Calculated properties

When Li<sub>5</sub>Cl<sub>4</sub>Br in R-3m is calculated with PET-OMat-S (machine-learned potential) (remark: without LO-TO splitting), the highest optical phonon frequency at Γ is 384 cm-1. Experiment gives LiBr0.2Cl0.8 (alloy, Fm-3m) a highest zone-centre phonon of 189 cm⁻¹ (film, 295 K, far-infrared transmission minimum).
When Pb2SeTe in Pm (+1.5% biaxial strain in the (010) plane) is calculated with GFN1-xTB (tight binding), the strain-induced change in total energy is 3.969 meV/atom and the mean in-plane stress (negative in compression) is 1.357 GPa.
When WCSe in C2/m (in the WCS lattice) is calculated with r²SCAN+rVV10, the electronic DOS in a window of about ±0.2 eV centered on the Fermi energy is 0.417 states/eV per atom.
We ran PBEsol on CuZnO<sub>2</sub> in P3m1 and found that its electronic DOS in a window of about ±0.4 eV centered on the Fermi energy is 0.697 states/eV per atom.
When CsKBrI in P4mm is calculated with PBEsol (remark: without LO-TO splitting), the highest optical phonon frequency at Γ is 94 cm-1.
We ran revPBE on NiCuAl2 in P4/mmm and found that its elastic stiffness constant C<sub>13</sub> is 120.0 GPa, its elastic stiffness constant C<sub>33</sub> is 153.8 GPa, its elastic stiffness constant C<sub>44</sub> is 109.9 GPa, its polycrystalline Poisson's ratio ν (Hill average) is 0.305, its polycrystalline longitudinal sound velocity is 6.171 km s⁻¹ and its v<sub>t</sub> (polycrystal) is 3.267 km s⁻¹.
We ran PET-OMat-S (machine-learned potential) on SnSiO<sub>4</sub> in P2 (-2% strain applied along the [010] axis) and found that its strain-induced change in total energy is 0.708 meV/atom and its stress along the uniaxial loading direction (positive for tension) is -0.697 GPa.
We ran PBE on ScHfH<sub>4</sub> in R-3m and found that its E<sub>f</sub> is -0.62 eV/atom.
We ran rSCAN on LiGaNb<sub>2</sub>O<sub>6</sub> in Pmm2 (external pressure of 8 GPa) and found that its electronic DOS in a window of about ±0.2 eV centered on the Fermi energy is 0.398 states/eV per atom.
When Ba<sub>2</sub>SbNbO<sub>6</sub> in Amm2 (external pressure of 7.5 GPa) is calculated with PBEsol, the electronic DOS in a window of about ±0.2 eV centered on the Fermi energy is 0.239 states/eV per atom.
When ZrTiO4 in Pc (+1.5% uniaxial strain along [100], other dimensions held) is calculated with PET-MAD-S 1.6+D3(BJ) (machine-learned potential), the strain-induced change in total energy is 2.645 meV/atom and the stress along the uniaxial loading direction (positive for tension) is 5.139 GPa.
We ran r²SCAN+D3(BJ) on ordered In<sub>0.25</sub>Ga<sub>0.25</sub>Al<sub>0.5</sub>N in P-42m (+1% biaxial strain in the (001) plane) and found that its strain-induced change in total energy is 1.559 meV/atom and its mean in-plane stress (negative in compression) is 2.328 GPa.
We ran TPSS on bcc magnesium metal and found that its electronic DOS in a window of about ±0.2 eV centered on the Fermi energy is 0.417 states/eV per atom.
We ran RPBE on InAl<sub>3</sub>As<sub>4</sub> in P-43m (+2.25% strain applied along the [001] axis) and found that its average electron effective mass is 0.08 mₑ.
When InLiH2F2 in R3m (at 8 GPa) is calculated with optB88-vdW, the average electron effective mass is 0.49 mₑ.
We ran PBEsol on BaSrFeBiO<sub>6</sub> in F-43m (remark: doubtful) and found that its electronic DOS in a window of about ±0.2 eV centered on the Fermi energy is 0.150 states/eV per atom and its spin polarization ratio near the Fermi energy is -80.42 %.